- GaScCu$_2$O$_4$ in #44, same cell size and shape as Cu$_2$InGaO$_4$: PBEsol calculated band gap 1.29 eV
- KCsFCl in #123: PBEsol calculated band gap 4.37 eV
- InSc$_6$N$_7$ in #166: PBEsol calculated band gap 0.23 eV
- ordered Cd$_{0.5}$Zn$_{0.5}$WO$_4$ in #3, (100)-plane biaxial strain: -0.8%: PBEsol+U calculated band gap 2.97 eV
- Li2CdGeSe4 in I-42m: HSE03 calculated band gap 2.06 eV [experiment: Li2CdGeSe4 (Pna21): band gap 2.5 eV (powder, diffuse reflectance)]
- Cu$_2$HfSrSb$_4$ in #99: PW91 calculated band gap 0.00 eV
- As2S3, sheet, +2% uniaxial strain in its plane, at right angles to a shortest lattice vector, other dimensions held: HSE06@PBE calculated band gap 3.23 eV
- SrCaPb2O6 in P4/mmm: HSE06 calculated band gap 0.00 eV